* tungsten disilicide (space group P6422), constrained to the MnSi2 lattice: SevenNet-0 (machine-learned potential) (remark: without LO-TO splitting) highest Γ-point phonon frequency 458 cm-1 [measured: WSi2 (I4/mmm): highest zone-centre phonon 450 cm⁻¹ (film, Raman scattering)]
* Nb5Mo3 (space group P4/mmm): mBEEF calculated energy gap 0.00 eV
* Ru4Al9In3 (space group P2/m): DFT (r2SCAN) V/N 18.3 Å³/atom
* Ga2PAs (space group Pmc21): PBEsol+D3(BJ) V/N 21.2 Å³/atom
* Sc2LaNi (space group P4mm): r2SCAN+rVV10 calculated energy gap 0.00 eV
* NbIrCo2 (space group P4/mmm): DFT (LDA) V/N 12.5 Å³/atom
* D022 TaPd3, (001) plane strained biaxially by +3%, remaining dimensions unchanged: DFT (r2SCAN) (remark: without LO-TO splitting) highest Γ-point phonon frequency 182 cm-1
* GeSi4 (space group I-4m2), at 1.5 GPa: DFT (PBEsol) V/N 20.2 Å³/atom
* Ti4InGeC2 (space group P-6m2): SCAN V/N 14.0 Å³/atom
* hexagonal chromium disilicide, uniaxial [0001] strain of -3.6%: DFT (PBEsol) calculated minimum direct band gap 0.460 eV [measured: unstrained CrSi2 (P6222): smallest direct gap 0.67 eV (optical absorption)]
* AgPtNiZn (space group I-4m2): PET-OMat-S (machine-learned potential) C44 55.75 GPa, isotropic Poisson ratio (VRH) 0.392
* LiBa4CuC2O10 (space group I-42m): DFT (r2SCAN) formation energy -2.33 eV/atom
* Sr2SeTe (space group P4/mmm): DFT (PBEsol) wavenumber of the lowest-lying optical phonon at the Brillouin zone centre (negative if imaginary) 53.99 cm-1, mean phonon thermal conductivity κ_ph at a temperature of 300 K 5.570 W m-1 K-1, κ_L perpendicular to c at room temperature 5.869 W m-1 K-1, c-axis lattice thermal conductivity at room temperature 4.972 W m-1 K-1, isotopically pure lattice thermal conductivity κ_pure at room temperature, averaged over x, y and z 5.687 W m-1 K-1
* NbIO4F2 (space group P1): rVV10 formation energy -1.93 eV/atom
* BaRu2O6 (space group P-31m), on the lattice of CaRu2O6: MGGAC mean density of states in a window of roughly ±0.2 eV centred on E_F 0.560 states/eV per atom
* LaLu3O6 (space group Pmn21), -1% biaxial strain parallel to (100): DFT (r2SCAN) total (electronic + ionic) dielectric constant 24.3